CaPd2P2 in P4/mmm / r2SCAN / volume 17 Å³/atom
AuAgScCa in P4mm / r2SCAN / volume 22 Å³/atom
Rh2Bi5O12 in C2/m / r2SCAN / volume 14 Å³/atom
RhNi2Y6 in Immm / r2SCAN / volume 24 Å³/atom
PdHfGe in P-62m / r2SCAN / volume 17 Å³/atom
La2AsIBr in P3m1 / r²SCAN+rVV10 / volume 34 Å³/atom
CrPd2Se6 in C2/m / r²SCAN+rVV10 / volume 21 Å³/atom
C29H35NO6 in P1 / r²SCAN+rVV10 / volume 9 Å³/atom
SrCoO3 in Cmc21 / r²SCAN+U / volume 11 Å³/atom; vs experiment: SrCoO3 (Pm-3m): volume 11.23 Å³/atom (diffraction)
Ti2Ir5AlB2 in P4/mbm / r2SCAN / volume 13 Å³/atom
Al3Na7O8 in P-1 / r2SCAN / volume 13 Å³/atom; vs experiment: volume 12.83 Å³/atom (diffraction)
Cu3Si in Pm-3n / r2SCAN / volume 12 Å³/atom
InAu4Cu8 in Pmm2 / r2SCAN / volume 15 Å³/atom
V2Nb4C3P3 in C2/c / r2SCAN / volume 13 Å³/atom
Cs3BiU2Se9 in P-3m1 / r²SCAN+rVV10 / volume 33 Å³/atom
UCr2Na2S6 in C2/m / r2SCAN / volume 21 Å³/atom
GaNbTa2 in P4/mmm / r2SCAN / volume 17 Å³/atom
Sn2Ga6In in C2/m / r2SCAN / volume 23 Å³/atom
Pd7GeAs2 in I4/mmm / r2SCAN / volume 16 Å³/atom
AlVO3 in P1 / r²SCAN+U / volume 10 Å³/atom
C4H14F6N2O6P2U2 in P2_1/c / r²SCAN+rVV10 / volume 10 Å³/atom
ammineite (CuN2H6Cl2) / r²SCAN+rVV10 / volume 10 Å³/atom; vs experiment: volume 10.67 Å³/atom (diffraction)
Sn2ZnCuBa in I-4m2 / r2SCAN / volume 25 Å³/atom
V3W6Mo in P-1 / r2SCAN / volume 15 Å³/atom